Computed values

boron nitride, film, in (110) orientation,, around 8 angstroms thick, outermost boron swapped out for aluminum by r²SCAN -> theoretical min. direct gap 0.334 eV
CrMnSe2 (P-3m1) by PET-OMat-S (machine-learned potential) (remark: not the ground state) -> Hill shear modulus 27.27 GPa, VRH Young's modulus 65.79 GPa, elastic stiffness coefficient c11 76.01 GPa, elastic stiffness coefficient c12 23.09 GPa, elastic stiffness coefficient c13 20.04 GPa, elastic stiffness coefficient c33 60.05 GPa
HfZr2N3 (P2_1/m) by MACE-MPA-0 (machine-learned potential) -> lowest optical-branch frequency at the BZ center (negative for an imaginary mode) 92.64 cm-1
WS2 (P63/mmc) by SevenNet-l3i5+D3(BJ) (machine-learned potential) -> ΔH_f -0.97 eV per atom; vs experimental value: formation enthalpy = -259.4 kJ/mol (thermochemical tables)
PdPtCd4Zn2 (Pmm2) by GGA-PBEsol -> theoretical band gap 0.00 eV
PbZnTe2 (P6_3mc), 2D sheet, 3 layers thick by LDA -> energy of cleavage 0.19 J m-2
HfZr2TiSe8 (P2/m) by r2SCAN+rVV10 -> theoretical band gap 0.28 eV
TiNb3Al2C2 (P3m1), B on the C site (next to 6 Nb), 1/8 substitution by r²SCAN -> substitution energy 0.47 eV